Simulation summary

Within r2SCAN+rVV10, Ag2 Mn3 Te4 [I-42m, #121] is found to have a volume of 29 Å³/atom. Within r2SCAN, K2CoCl4 (potassium tetrachlorocobaltate) [P21/m, #11] is found to have a calculated band gap of 2.2 eV. Within r2SCAN, Ba2 Ni3 O9 Sr2 [C2, #5] is found to have a largest atomic moment of 1.61 μB, a magnetisation of 0.00 T and a lead of parallel spins over the best other order of -1 meV per magnetic atom. In2 Pb1 S4 [Pnma, #62] was studied in r2SCAN+rVV10, where its volume equals 22 Å³/atom. Measurements on it find a volume of 22.13 Å³/atom (diffraction). Within PBE, inverse perovskite Ba3PbN is found to have a magnetic moment of 0.1 μB/atom. SrNi2(PO4)2·2H2O [C2/m, #12] was studied in r2SCAN+U, where its density equals 3.95 g/cm³. Hg2FeWO6 [C2/m] was studied in r2SCAN+U, where its volume equals 22 Å³/atom. Within r2SCAN, Cl6 Li3 Ti1 [P2/m, #10] is found to have a calculated least direct gap of 1.13 eV. Within r2SCAN+rVV10, Ba1 Mg5 P4 [P21/m, #11] is found to have a volume of 22 Å³/atom. Cu2 Li3 Mg3 [I-4m2, #119] was studied in r2SCAN, where its formation energy equals 0.0 eV/atom. Within r2SCAN, Be3 Co1 Ta2 [P63/mmc, #194] is found to have a bulk modulus of 181 GPa. Within r2SCAN+rVV10, monoclinic GeAs [C2/m] is found to have a formation energy of -0.1 eV/atom. RhVO4 (rhodium vanadate) [Cmcm, #63] was studied in r2SCAN+U, where its calculated band gap equals 0.8 eV. Within r2SCAN+rVV10, Cl4 Na1 Ti1 [Cmcm, #63] is found to have a density of 2.53 g/cm³ and a cohesive energy of 3.85 eV/atom. Al2 B1 Be3 Sc3 [P-62m, #189] was studied in PBE, where its formation energy equals -0.2 eV/atom. Cu1 F12 Sr5 [Amm2, #38] was studied in r2SCAN, where its largest atomic moment equals 0.74 μB, its magnetisation equals 0.00 T and its lead of parallel spins over the best other order equals -6 meV per magnetic atom.